Compound & Symmetry & Case & expt. & Theory & Remark & Result \\
\hline
GeScSbSe4 & - & sheet, two layers, turned 180°, Se over Sb & - & PBE+D3(BJ) & doubtful & ionization potential 4.91 eV \\
WSeS & P6̄m2 & superlattice with a 2 + 2 repeat & - & PBE+D3(BJ) & doubtful & mean electronic relative permittivity 12.55; long-wavelength refractive index (mean over directions) 3.542 \\
Pd2GeSi & Pmc21 & - & - & PBE & - & density 8.231 g/cm³; mean distance to the nearest neighbour 2.480 Å; lattice constant a 3.544 Å; lattice constant b 6.255 Å; lattice constant c 5.706 Å; mean distance from Pd to its 10 nearest neighbours 2.723 Å \\
SiGeN₂O & Cm & superlattice with a 1 + 1 repeat & - & PET-OMat-S (machine-learned potential) & - & volume 13.1 Å³ per atom \\
AlInGa₄P₆ & P3m1 & superlattice with a 1 + 1 repeat & - & PW91 & - & formation energy -0.42 eV per atom \\
IrCo₂Pt & C2/m & - & - & PBEsol & - & volume 12.8 Å³ per atom \\
cubic perovskite SrTaO3 & Pm-3m & - & - & PBEsol & doubtful & density of states within about 0.4 eV of the Fermi level 0.222 states/eV per atom \\
InGaO₃ & R3c & - & InGaO3 (β-Ga2O3 type, C2/m): band gap 3.3 eV (approximate) & PW91 & - & computed band gap 1.45 eV \\
CoPdNi2Ge2Si2 & Pm & 1 + 1 superlattice & - & PBE & - & computed band gap 0.00 eV \\
tetragonal rutile VO₂ & - & - & - & PBE & - & net magnetic moment 0.33 μB per atom \\
Pb2MnSe2Te & P3m1 & - & - & WC & - & net magnetic moment 0.83 μB per atom \\
MgCd3Se2S2 & Cmm2 & 1 + 1 superlattice & - & PBE & - & mean electron effective mass 0.13 electron masses \\
NbWMo₆ & Pmmm & superlattice with a 2 + 2 repeat & - & optB88-vdW & - & density of states within about 0.4 eV of the Fermi level 0.568 states/eV per atom \\
Cu₂TlInSe₂S₂ & C2 & superlattice with a 1 + 1 repeat & - & PET-OMat-S (machine-learned potential) & - & shear modulus (Hill average) 20.52 GPa; Young's modulus (Hill average) 54.59 GPa; highest zone-centre vibration of the computed cell 273.0 cm⁻¹; Poisson's ratio (Hill average) 0.330; longitudinal speed of sound in a polycrystal 3.749 km/s; transverse speed of sound in a polycrystal 1.888 km/s \\
Sb₂SSeTe & - & 2D sheet, parallel bilayer, Te-on-Se stacking & - & HSE03 & - & computed band gap 0.44 eV \\
cubic perovskite CsCdBr3 & Pm-3m & - & CsCdBr3 (P63/mmc): formation enthalpy -743 kJ/mol (powder, 298.1 K, solution calorimetry) & MS2 & doubtful: it includes the strain energy of another functional's geometry & formation energy -1.39 eV per atom \\
BeFeNiSi & F-43m & - & - & PBEsol & - & density 6.585 g/cm³; mean distance to the nearest neighbour 2.316 Å; lattice constant a 5.348 Å; mean distance from Ni to its 8 nearest neighbours 2.316 Å \\
HfSiO4 & Cmmm & - & HfSiO4 (tetragonal, I41/amd): density 7 g/cm³ (298 K) & PBE & - & density 7.138 g/cm³; mean distance to the nearest neighbour 1.869 Å; lattice constant a 6.405 Å; lattice constant b 6.589 Å; lattice constant c 2.983 Å; mean distance from Hf to its 6 nearest neighbours 2.077 Å \\
AuCuPd & P2/c & superlattice with a 2 + 2 repeat & - & PBE & doubtful: it includes the strain energy of another functional's geometry & formation energy -0.03 eV per atom \\
TaTiCo4Al2 & P4/mmm & 1 + 1 superlattice & - & revPBE & doubtful & largest spin moment on one atom 0.316 μB \\
NbN & I4₁md & - & - & PBE & - & mean electron effective mass 0.50 electron masses \\
HfSeTe & - & 2D sheet, 180°-twisted bilayer, Te-on-Hf stacking & - & vdW-DF2 & doubtful & ionization potential 5.35 eV \\
PtTe2 & - & sheet & - & LDA & doubtful: it includes the strain energy of another functional's geometry & formation energy -0.21 eV per atom \\
Y₂TaNbO₈ & P4̄m2 & superlattice with a 2 + 2 repeat & - & MACE-MPA-0 (machine-learned potential) & - & volume 15.3 Å³ per atom \\